First-principles data

rhombohedral scandium(III) chloride (R-3) / PET-MAD (a learned potential that was trained on r2SCAN), at its own relaxed structure and not DFT's / formation enthalpy -2.45 eV atom⁻¹ [measured: formation enthalpy -925.1 kJ/mol (298 K)]
nickel / LDA / mean atomic volume 10.0 Å3/atom [measured: volume 10.94 Å³/atom (293 K, diffraction)]
tetragonal titanium dodecaberyllide / r2SCAN / C$_{66}$ 122 GPa
K2AgIn3Se6 (C2/c) / r2SCAN+D3 / formation enthalpy -0.92 eV atom⁻¹
orthorhombic ferrous orthotitanate (Imma) / HSE06+D3 (remark: D3 may have made this false) / computed band gap E$_g$ 1.24 eV [measured: Fe2TiO4 (Fd-3m): band gap 2.12 eV]
scheelite calcium tungsten oxide / r2SCAN, Reuss's bound at 300 K / bulk modulus 79 GPa [measured: bulk modulus 77.28 GPa (tetragonal, 295 K, adiabatic, Hill average of single-crystal elastic constants)]
trigonal ferrous bromide (P-3m1), on the r2SCAN+D4 structure / HSE06 (remark: on the structure from r²SCAN+D4) / high-frequency dielectric constant 3.91
orthorhombic antimony sulfide bromide (Pnma), on the r2SCAN+rVV10 structure / r2SCAN+rVV10 with independent particles and HSE06's gap, where absorption reaches 1 per μm (remark: by direct transitions alone, 0.24 eV above the indirect gap) / computed optical bandgap 2.63 eV [measured: band gap 2.2 eV (single crystal, photoconductivity spectrum)]
half-Heusler ErPdSb / LDA / formation enthalpy -1.18 eV atom⁻¹
magnetoplumbite-type strontium ferrite / r2SCAN+D3 (remark: D3 may have made this false) / net magnetic moment μ 0.62 μ_B/atom [measured: saturation moment per atom 0.644 μB (magnetoplumbite)]
Cs2TeI6 (Fm-3m) / optB88-vdW / formation enthalpy -0.88 eV atom⁻¹
Dy4GaSbS9 (Aea2) / rVV10 / formation enthalpy -1.63 eV atom⁻¹
cubic strontium difluoride / r2SCAN-L / formation enthalpy -4.07 eV atom⁻¹ [measured: formation enthalpy -1215 kJ/mol (298 K)]
monoclinic dipotassium trimolybdate (C2/c) / B3LYP / computed band gap E$_g$ 5.25 eV
tenorite (copper(II) oxide) / RPBE / formation enthalpy -0.46 eV atom⁻¹ [measured: formation enthalpy -157.3 kJ/mol, or -0.8152 eV/atom (tenorite, 298 K)]
spessartine garnet Mn$_3$Al$_2$Si$_3$O$_{12}$ / vdW-DF2 / mean atomic volume 10.4 Å3/atom [measured: volume 9.83 Å³/atom (293 K, diffraction)]
monoclinic CeWO$_4$Cl (Pc) / r2SCAN+U / net magnetic moment μ 0.07 μ_B/atom
rock-salt BaS (Fm-3m), on the r2SCAN+rVV10 structure / PBE0 / computed smallest valence-to-conduction band separation at the same k-point 3.95 eV [measured: smallest direct gap 3.94 eV (NaCl structure, 2 K, at X)]
bromellite (beryllia) / MS2 / bulk modulus 225 GPa [measured: bulk modulus 224.4 GPa (ground-state structure, not zinc-blende)]
B1 lanthanum monotelluride / r2SCAN+D3 / formation enthalpy -1.85 eV atom⁻¹ [measured: formation enthalpy -279.2 kJ/mol (298 K, Knudsen effusion mass spectrometry)]
beryllonite (sodium beryllium phosphate) / PBEsol / static relative permittivity 6.9
Cs3Sb2Br9 (P-3m1) / B3LYP / mean atomic volume 43.3 Å3/atom [measured: volume 37.80 Å³/atom (diffraction)]
monoclinic BiCdO$_2$Cl (P2$_1$/m), on the r2SCAN+rVV10 structure / DD-r2SCANH with spin-orbit coupling / computed smallest valence-to-conduction band separation at the same k-point 5.03 eV
hcp scandium / RPBE / mean atomic volume 25.7 Å3/atom [measured: volume 24.97 Å³/atom (diffraction)]
tetragonal dimanganese boride (I4/mcm) / RPBE / μ$_{spin}$(Mn) 1.61 μB / μ$_{spin}$(B) 0.00 μB
chalcopyrite ZGP (I-42d) / HSE06+D3 (remark: without LO-TO splitting) / maximum zone-center phonon frequency (no LO-TO splitting) 422 1/cm [measured: highest zone-centre phonon 399 cm⁻¹ (optical phonon spectroscopy)]
LuNi (Pnma) / r2SCAN / formation enthalpy -0.45 eV atom⁻¹ [measured: formation enthalpy -95 kJ/mol (give or take 0.023, by high-temperature direct synthesis calorimetry)]
rock-salt ytterbium monophosphide / PBE0 / net magnetic moment μ 0.33 μ_B/atom
orthorhombic CsPbI$_2$Br (Pnma) / r2SCAN0 / a 9.006 Å / lattice parameter b 11.674 Å / lattice parameter c 8.683 Å
orthorhombic Ba$_2$SmInSe$_5$ (Cmc2$_1$) / HSE06+D3 / a 4.251 Å / lattice parameter b 18.521 Å / lattice parameter c 13.140 Å [measured: a = 4.287, b = 18.805, c = 13.25 Å (153 K, diffraction, on the paper's own axes)]
RbCuZrSe3 (Cmcm) / LAK / formation enthalpy -1.29 eV atom⁻¹
AlB2-type terbium diboride / BEEF-vdW / a 3.301 Å / lattice parameter c 3.906 Å [measured: a = 3.28, c = 3.86 Å (hexagonal)]